Calculated properties

MoZr₂O₆ (space group P1̄) by r2SCAN+U → D_calc 6.08 g/cm^3, ΔE vs. competing phases 74 meV per atom
Ga₃Fe₅Ge₂ (space group P4/mmm), spin-paired calculation by r2SCAN → calculated band gap 0.00 eV
CrErF₆ (space group Fm3̄m) by PET-OMat corrected by r2SCAN, by heating in classical dynamics → temperature of the first symmetry change of the time-averaged structure in molecular dynamics with a DFT-corrected potential 125 K
Zr5Se8 (space group Cm) by r2SCAN+rVV10 → formation enthalpy -1.51 eV/atom
antifluorite Be₂C by AFQMC on cohesion (against r2SCAN) → auxiliary-field quantum Monte Carlo correction to the cohesive energy -0.18 eV/atom
hexagonal Mn₅Si₃ by r2SCAN → magnetic moment per atom 1.75 μB/atom
Tl₂FeLa₆(001) surface (space group C2/m), spin-paired calculation by r2SCAN → surface energy 0.59 J m⁻²
Ca2SnS4 (space group Pnma), (100) surface by r2SCAN+rVV10 → surface energy 0.66 J m⁻²
BeGeAs2 (space group I-42d) by HSEsol → V/N 19.3 Å3/atom
Al₃NiZr₂(101̄4) surface (space group R3̄m), spin-paired calculation by PBEsol → surface energy 2.07 J m⁻²
Sc4Sn3 (space group I-43d) by r2SCAN → D_calc 5.31 g/cm^3, ΔE vs. competing phases 13 meV per atom, cohesive energy of the solid 4.40 eV/atom, density of states at the Fermi level 0.18 per eV per atom
Be₃SrO₄ (space group P6̄2c), substrate: sapphire(0001) by r2SCAN → epitaxial strain on sapphire(0001) (best simple lattice match) 3.8 %, in-plane strain ε at the optimal symmetry-retaining epitaxial match with sapphire(0001) 3.8 %, epitaxial strain on sapphire(0001) (best simple lattice match that preserves symmetry) 3.8 %, minimum coincidence cell area A_min on sapphire(0001) for strain up to 2% 235 Å²
K2HfO3 (space group P63/mcm) by r2SCAN → compression modulus 86 GPa
YCuAl (space group P-62m) by r2SCAN → formation enthalpy -0.49 eV/atom
Ag₂BaS₂ (space group P3̄m1) by r2SCAN+rVV10 → D_calc 5.86 g/cm^3, ΔE vs. competing phases 15 meV per atom, cohesive energy of the solid 4.00 eV/atom
CuAl2-type NiTa₂ by r2SCAN+DMFT at 600 K with a fixed double counting, paramagnetic → energy gap from paramagnetic DMFT 0.0 eV, correlation-induced mass enhancement calculated with DMFT 1.04, Sommerfeld constant per formula unit calculated within DMFT 7.1 mJ/(mol K²), maximum root-mean-square z component of the instantaneous local moment in DMFT 1.06 μB, largest dynamically screened local magnetic moment along a single axis in the paramagnetic phase (DMFT) 0.04 μB; vs experimental value: band gap 0 eV (C16, a metal, no gap)
LiWRu2 (space group Fm-3m) by r2SCAN → formation enthalpy -0.06 eV/atom
Ru₂Mg₃(100) surface (space group P4₁32) by r2SCAN → work function Φ 3.84 eV
ZnTi₄N₂ (space group Cmcm) by r2SCAN → D_calc 5.51 g/cm^3, ΔE vs. competing phases 16 meV per atom, cohesive energy of the solid 5.54 eV/atom, density of states at the Fermi level 0.34 per eV per atom
CuNaSe₂ (space group Cccm) by r2SCAN → formation enthalpy -0.55 eV/atom
perovskite NbCaO₃(101) surface by PBEsol → surface energy 1.29 J m⁻²
Al₆Rh₅Fe (space group P3̄m1) by r2SCAN → compression modulus 205 GPa
MnTbSi (space group P4/nmm) by r2SCAN (remark: 4f moments left out) → site magnetic moment (max.) 3.60 μB, magnetization 0.00 T, magnitude of the spin polarisation of the Fermi-level density of states 0.00 %, energetic preference for ferromagnetism over the lowest-lying alternative ordering -177 meV per magnetic atom; vs experimental value: ordered moment 8.45 μB (for Tb, 2 K, neutron powder diffraction)
CuZr₄Ge (space group I422) by r2SCAN → relative mass taken up as H₂ in the first step 0.52 %